First-principles data

| crystal | symmetry | system | method | V/N [Å³ per atom] | experiment |
|---|---|---|---|---|---|
| HfZr₂Co₃Zn₃In₃ | Imm2, No. 44 | +1% isotropic strain within the (001) plane | r2SCAN meta-GGA | 16.1 | - |
| Hf₅TiS₆ | P6̄2m, No. 189 | -1% isotropic strain within the (0001) plane | r2SCAN meta-GGA | 16.6 | - |
| Ga₂Al₂BAs₅ | R3m, No. 160 | - | GGA-PBEsol | 20.9 | - |
| Pt₃AuInSn | P3m1, No. 156 | - | GGA-PBEsol | 17.1 | - |
| Pt₂P₃N | P2₁, No. 4 | - | r2SCAN meta-GGA | 14.2 | - |
| Li₂SiSe₃ | Cc, No. 9 | - | HSE06 hybrid DFT | 22.9 | - |
| ordered Ge₀.₂₅Sn₀.₇₅O | Amm2, No. 38 | - | r2SCAN+rVV10 | 16.4 | - |
| ordered Ba₀.₅Sr₀.₅C₂ | P1̄, No. 2 | - | PET-OMat-S (machine-learned potential) | 21.6 | - |
| ordered Ba₀.₂₅Sr₀.₇₅O | Pm3̄m, No. 221 | - | SevenNet-0 (machine-learned potential) | 18.9 | - |
| MgTlO6Cl | P312 | - | revTPSS | 11.2 | - |
| silicon dioxide (SiO₂) | P6₃22, No. 182 | - | GGA-PBEsol | 15.9 | SiO2 (P3221): volume = 12.55 Å³/atom (diffraction) |
| B2 LaZn | - | - | PET-OMAD-S (machine-learned potential) | 24.9 | volume = 26.37 Å³/atom (diffraction) |